Computed values

| compound | symmetry | case | theory | remark | result | expt. |
|---|---|---|---|---|---|---|
| Nb2Te | C2/m, no. 12 | - | r2SCAN | - | lattice constant a 14.71 Å; lattice constant b 3.561 Å; lattice constant c 9.593 Å; density 8.287 g/cm³; mean distance to the nearest neighbour 2.812 Å; β of the conventional cell 91.97 ° | - |
| InS (indium monosulfide) | Pnnm, no. 58 | C-for-S substitution, 6.25% C doping | HSE06 | - | calculated widest gap near the Fermi level 1.491 eV; calculated gap between filled and empty levels 1.020 eV | undoped InS (Pnnm): band gap 1.9 eV (single crystal, 300 K, optical measurements) |
| Ta4NbV2 | P21/m, no. 11 | - | PBEsol | - | mean distance from Nb to its 8 nearest neighbours 2.778 Å; mean distance from V to its 8 nearest neighbours 2.739 Å | - |
| GaSeTe | P1, no. 1 | - | PET-MAD-S 1.6+D3(BJ) (machine-learned potential) | - | volume 27.0 Å³/atom | - |
| Sr2Au5Al5 | Pmmm, no. 47 | - | PBEsol+D3(BJ) | - | density of states within about 0.4 eV of the Fermi level 0.381 states/eV per atom | - |
| ordered In0.375Ga0.625N | Pm, no. 6 | neutral N vacancy defect (site 6 of 8), relative to the pure elements, supercell of 32 atoms | PET-OMat-S (machine-learned potential) | - | formation energy 1.76 eV | - |
| D019 MoIr3 | - | Cu-for-Mo substitution, 1 out of 6 | r²SCAN+SOC | - | substitution energy 1.49 eV | - |
| ordered Ta0.875Nb0.125C | P2/m, no. 10 | neutral C vacancy defect (site 3 of 4), supercell of 32 atoms | r²SCAN+SOC | - | density of states within about 0.4 eV of the Fermi level 0.316 states/eV per atom | - |
| LaIr2GeSi | I4mm, no. 107 | neutral Ge vacancy defect, relative to the pure elements, supercell of 25 atoms | r2SCAN | - | formation energy 2.73 eV | - |
| Nb5IrRh4 | P4/mmm | (110) surface, 8.0 Å film | r²SCAN+D3(BJ)-ATM | doubtful: it includes the strain energy of another functional's geometry | surface energy 2.96 J/m2 | - |
| Pb2ZrNbO6 | R3m, no. 160 | In-for-Pb substitution (site 1 of 2), 1 out of 8 | r2SCAN | - | substitution energy -0.84 eV | - |
| Mg5Pd4Sn | P4/mmm, no. 123 | - | r2SCAN | - | density of states within about 0.4 eV of the Fermi level 0.288 states/eV per atom | - |
| ordered Zr0.75Ti1.25Si | Pm, no. 6 | - | PBEsol | - | calculated band gap 0.00 eV | - |
| Cu3AgSb4S8 | Pm, no. 6 | - | PBEsol | - | volume 20.6 Å³/atom | - |
| MgCu9In2 | C2/m, no. 12 | neutral B interstitial defect, supercell of 36 atoms | r2SCAN | - | largest shift of a host atom 0.534 Å | - |
| Pd2Au3In | Fddd, no. 70 | - | HSE06 | - | formation energy -0.34 eV/atom | - |